Task: estimate the rVV10 result for neutral W on the vanadium site (W_V) (5-fold site) in ordered WVS2.5Te1.5 in No. 6 (24 atoms/cell).
Answer: electronic density of states near the Fermi level (within about 0.4 eV) 0.485 states/eV per atom

Q: What does DFT (LDA) give for a substitutional Al impurity at the Cd site (Al_Cd) in chalcopyrite SnCdAs2 in No. 122 (1 in every 8 substituted) (remark: doubtful: it includes the strain energy of another functional's geometry)?
A: The substitutional energy is -0.4 eV.

Task: estimate the hybrid DFT (HSE06) result for FePd6Zn5 in C2/m.
Answer: electronic density of states near the Fermi level (within about 0.4 eV) 0.196 states/eV per atom, spin polarisation of the electronic states near the Fermi level -4.25 % and max. atomic spin moment m_s 3.560 μ_B

Q: What does HSE06+D3(BJ) give for a substitutional O impurity at the S site (O_S) (site 1 of 2) in TaS2 in No. 166 (1 in every 16 substituted)?
A: The electronic density of states near the Fermi level (within about 0.4 eV) is 0.335 states/eV per atom.

Task: estimate the hybrid DFT (HSE06) result for BiCa in No. 123 (remark: doubtful: it includes the strain energy of another functional's geometry).
Answer: ΔE_f -0.8 eV atom⁻¹

Q: What does DFT-PBEsol give for the neutral O vacancy (V_O) (site 1 of 3) in TaRbP2O8 in No. 12 (36-atom supercell, referenced to the pure elements)?
A: The formation energy is 4.8 eV.

Q: What does hybrid DFT (HSE06) give for a SnPb4Se5(100) slab in No. 12 (12.4 Å thick film)?
A: The EA is 3.6 eV.

Task: estimate the r2SCAN+D3(BJ)-ATM result for neutral Au on the Sn site (Au_Sn) in Sn2AuPd9 in No. 123 (24-atom supercell, referenced to the pure elements).
Answer: formation energy 1.6 eV

Q: What does DFT-PBEsol give for a thin (010)-oriented layer of PbLi2O3 (approx. thickness 14 Å, Cr instead of the outermost Pb)?
A: The EA is 5.0 eV.

Task: estimate the hybrid DFT (HSE06) result for Cu substituting for Ga in zinc-blende GaAs in F-43m (1 in 16) (remark: doubtful: it includes the strain energy of another functional's geometry).
Answer: substitutional energy 2.4 eV

Q: What does DFT (r2SCAN) give for a substitutional Ge impurity at the Bi site (Ge_Bi) (site 1 of 2) in Bi3La4Te in No. 139 (1 in every 12 substituted)?
A: The unit-cell edge length a is 6.598 Å, the unit-cell edge length c is 13.21 Å, the doped-site bond distance d_avg, averaged over the 6 nearest neighbours is 3.153 Å and the per-atom volume change ΔV/V_0 is -0.859 %.

Q: What does r2SCAN+rVV10 give for Pd substituting for Ni in Ca2NiN2 in I4/mmm (1 in 6) (remark: doubtful)?
A: The calculated maximum bandgap in the neighbourhood of the Fermi energy is 0.482 eV and the calculated E_LUMO − E_HOMO is 0.482 eV.

Q: What does DFT (r2SCAN) give for Mn5B2Ga in I4/mcm?
A: The ΔE_f is -0.2 eV atom⁻¹.

Q: What does optB88-vdW give for Ti2TaNbAl11Hg in P4/mmm?
A: The electronic density of states near the Fermi level (within about 0.4 eV) is 0.436 states/eV per atom.

Q: What does DFT (r2SCAN) give for the (100) surface of BaVN3 in Cmcm (6.4 Å film)?
A: The electronic density of states near the Fermi level (within about 0.2 eV) is 0.162 states/eV per atom, the spin polarisation of the electronic states near the Fermi level is 28.43 % and the max. atomic spin moment m_s is 0.968 μ_B.

Task: estimate the DFT (r2SCAN) result for BiAlCa2O6 in No. 14.
Answer: ΔE_f -2.5 eV atom⁻¹

Task: estimate the hybrid DFT (HSE06) result for Al2ScN3 in No. 156.
Answer: calculated maximum bandgap in the neighbourhood of the Fermi energy 4.220 eV and calculated E_LUMO − E_HOMO 4.220 eV

Task: estimate the hybrid DFT (HSE06) result for a neutral Bi self-interstitial (Bi_i) in Bi2Pd9Pt in No. 123 (24 atoms/cell).
Answer: electronic density of states near the Fermi level (within about 0.4 eV) 0.474 states/eV per atom

Q: What does DFT-PBEsol give for a Pt4Rh5(001) slab in No. 139 (5.8 Å thick film)?
A: The surface energy per unit area is 2.5 J m⁻².

Task: estimate the PET-OMat-S (machine-learned potential) result for Br substituting for S in Y5SnS4 in I4/m (1 in 12).
Answer: substitutional energy 1.7 eV

Task: estimate the vdW-DF-cx result for a substitutional Cu impurity at the Au site (Cu_Au) in AuCo2Hf5 in No. 140 (1 in every 4 substituted) (remark: doubtful: it includes the strain energy of another functional's geometry).
Answer: substitutional energy 1.0 eV

Task: estimate the DFT (r2SCAN) result for Be3HgTe2S2 in Cmm2.
Answer: average electron effective mass 0.18 m0

Q: What does hybrid DFT (HSE06) give for a FeReP(010) slab in No. 62 (7.5 Å thick film)?
A: The net magnetic moment μ is 0.7 μB per atom.

Q: What does DFT (r2SCAN) give for a neutral Ar interstitial in KNaTeBr6 in P312 (27-atom cell)?
A: The calculated maximum bandgap in the neighbourhood of the Fermi energy is 2.699 eV and the calculated E_LUMO − E_HOMO is 2.699 eV.

Task: estimate the DFT-PBEsol result for Pt4Rh in No. 87.
Answer: calculated energy band gap 0.0 eV

Task: estimate the vdW-DF2 result for a substitutional Pt impurity at the Ta site (Pt_Ta) in rock-salt TaC (1 in every 16 substituted) (remark: doubtful: it includes the strain energy of another functional's geometry).
Answer: substitutional energy 5.2 eV

Q: What does DFT (r2SCAN) give for MnV4PtC2 in Immm?
A: The mean interatomic distance between manganese and its 2 nearest neighbouring atoms is 2.101 Å.

Q: What does r2SCAN+D3(BJ) give for a rock-salt ScSe(110) slab (9.5 Å thick film)?
A: The work function is 3.0 eV.

Q: What does SOGGA give for the neutral Co vacancy (V_Co) (next to 8 Fe) in Co2Fe in No. 123 (24-atom supercell, Fe-rich conditions) (remark: doubtful: it includes the strain energy of another functional's geometry)?
A: The formation energy is 2.2 eV.

Task: estimate the PET-OMAD-S (machine-learned potential) result for Sn3Pd2Ca3 in No. 12 (remark: without LO-TO splitting).
Answer: top zone-centre optical mode 219 cm^-1

Task: estimate the DFT (r2SCAN) result for ordered Cd0.75Zn0.125Hg0.125S0.75Te0.25 in No. 1.
Answer: calculated energy band gap 0.6 eV

Q: What does rVV10 give for Au2MgF8 in No. 12?
A: The cell volume per atom is 14 Å^3/atom.
As measured, Au2MgF8 (P21/c) has a volume of 14.02 Å³/atom (diffraction).